Computed values

PET-OMAD-S (machine-learned potential) gives monoclinic Mg2Pd3Sn in C2/m a bulk modulus B_0 of 111 GPa.
HSE03 gives the tetragonal WCoPt2 (100) surface in I4/mmm (film thickness 5.7 Å) a work function of 5.22 eV.
HSE06 predicts that Sn substituting for Ga (14-fold site) in YPd4Ga8 in I4/mmm (12.5% Sn) has a near-Fermi-level density of states (DOS, window half-width ≈ 0.4 eV) of 0.277 states/eV per atom.
r²SCAN+SOC predicts that the (100) surface of WP2 in Cmc21 (6.3 Å film) has a calculated band-gap energy of 0.00 eV. In experiments on bulk WP2 (Cmc21), the band gap is 0 eV (a metal, no gap).
MACE-MPA-0 (machine-learned potential) predicts that monoclinic CaScCuSe3 in P2_1/m has a V/N of 22.4 Å3/atom.
rev-vdW-DF2 gives tetragonal TiRh4Zn2Ge in P4/mmm a near-Fermi-level density of states (DOS, window half-width ≈ 0.4 eV) of 0.346 states/eV per atom.
HSE06 gives tetragonal Rb2AsOF5 in I4mm (remark: doubtful) a hole effective mass m_h* harmonically averaged over directions of 4.779 m_0.
HSE06 gives Ni_Ti^0 in cubic MgTiNi4 in F-43m (24-atom simulation cell, with respect to the elemental phases) (remark: doubtful: it includes the strain energy of another functional's geometry) a formation energy E_f of 2.12 eV.
HSE06 gives the tetragonal Zr4NiGa (101) surface in P4/mcc (film thickness 8.2 Å) (remark: doubtful: it includes the strain energy of another functional's geometry) a γ_surf of 1.74 J m⁻².
PBEsol+D3 gives a neutral Sb vacancy in GaBPSb in P3m1 (36-atom cell, from the pure elements) (remark: doubtful: it includes the strain energy of another functional's geometry) a formation energy E_f of 4.34 eV.
SG4 gives the (001) surface of ScRhAs in Pnma (15.0 Å film) a work function of 3.33 eV.
MACE-MPA-0 (machine-learned potential) gives Sc3Ru2Ni in P4/mmm a bulk modulus B_0 of 130 GPa.
rVV10 gives AgSe2NbO7 in Cmcm a calculated largest spacing between adjacent energy levels near the Fermi level of 1.520 eV and a calculated electronic gap between occupied and empty levels of 1.520 eV. Measurements on it find a band gap of 3.12 eV (powder, 295 K, diffuse reflectance).
HSE06+D3(BJ) predicts that triclinic TiHfTaSe6 in P1 has a near-Fermi-level density of states (DOS, window half-width ≈ 0.4 eV) of 0.303 states/eV per atom.
MACE-MPA-0 (machine-learned potential) predicts that Fe6Ga in R-3m has a min. optical phonon freq. at Γ (imag. as negative) of 143.3 cm-1.
HSEsol predicts that the tetragonal PdCuSn (001) surface in I4/mmm (film thickness 13.5 Å) (remark: doubtful) has a near-Fermi-level density of states (DOS, window half-width ≈ 0.2 eV) of 0.435 states/eV per atom.
r2SCAN gives Pb substituting for Al (site 4 of 4) in Mo3Al8 in C2/m (1 in 24) an a-axis lattice constant of 9.232 Å, a b lattice parameter of 3.638 Å, a c lattice constant of 10.20 Å, an average distance from the dopant site to its 12 nearest neighbors of 2.861 Å and a relative variation of the volume per atom of 2.430 %.
PBEsol gives the tetragonal Mo5Pt4 (110) surface in I4/mmm (film thickness 17.7 Å) a near-Fermi-level density of states (DOS, window half-width ≈ 0.2 eV) of 0.920 states/eV per atom.
HSE06 gives S_As (8-fold site) in tetragonal Nb4Rh5As5 in I-4 (1 out of 15) (remark: doubtful: it includes the strain energy of another functional's geometry) a substitutional energy of 1.00 eV.
GW (G0W0@r²SCAN) gives monoclinic La2Zr2GeO9 in C2/m a calculated largest spacing between adjacent energy levels near the Fermi level of 6.031 eV and a calculated electronic gap between occupied and empty levels of 6.031 eV.
rev-vdW-DF2 predicts that triclinic AuN2Te in P-1 has a shear modulus (VRH average) of 3.65 GPa, an E_Hill of 9.63 GPa and a Poisson's ratio (Hill) of 0.319.
HSE06 gives the monoclinic ScWN3 (001) surface in P2_1/m (film thickness 7.5 Å) a valence band maximum below the vacuum level of 6.07 eV.
r2SCAN gives monoclinic CaBiS2Cl in C2/m a hole effective mass m_h* harmonically averaged over directions of 1.862 m_0.
r2SCAN gives Ag_Zn in monoclinic Be2ZnTe3 in Cc (1 out of 6) an a-axis lattice constant of 7.130 Å, a b lattice parameter of 12.34 Å, a c lattice constant of 7.109 Å, an average distance from the dopant site to its 4 nearest neighbors of 2.716 Å and a relative variation of the volume per atom of 0.428 %.
HSE06 gives Te_Se (5-fold site) in triclinic BaBiSe3 in P-1 (1 out of 18) a calculated largest spacing between adjacent energy levels near the Fermi level of 1.495 eV and a calculated electronic gap between occupied and empty levels of 1.495 eV. Experimentally, undoped BaBiSe3 (orthorhombic BaBiSe3 type, P212121) has a band gap of 0.9 eV (powder, 300 K, diffuse reflectance).
r²SCAN+rVV10 predicts that a sheet of Hf4S7Se in Cm (2 layers) has a conduction band minimum below the vacuum level of 5.13 eV.
HSE06+BSE predicts that the cubic SnF3 (001) surface in Fm-3m (film thickness 4.3 Å) has an exciton binding energy (lowest direct state) of 2.431 eV and a lowest bright exciton energy of 2.454 eV.
HSE06 gives hexagonal Ti4In3 in P6_3/m (remark: doubtful: it includes the strain energy of another functional's geometry) an E_f of -0.10 eV/atom.
HSE06+D3(BJ) predicts that Ga2TeSe in P3m1 has a calculated largest spacing between adjacent energy levels near the Fermi level of 0.957 eV and a calculated electronic gap between occupied and empty levels of 0.957 eV. Experiment gives GaTe0.5Se0.5 (alloy, monoclinic, C2/m) a band gap of 1.8 eV (nanostructure, photoluminescence).
HSE12s+SOC gives a (101)-oriented film of Mg3RhAg2 (~9 Å thick, indexed on the ordered crystal's axes, outermost Ag replaced by Au) a work function of 3.98 eV.
PBEsol predicts that a (001) film of Ca2CdO3 (about 10 Å thick ({110} on the underlying cubic axes), with Sr for the outermost Ca) has a valence band maximum below the vacuum level of 2.77 eV.
HSE06 gives the (101) surface of CoIn2 in I4/mcm (8.4 Å film) a work function of 4.26 eV.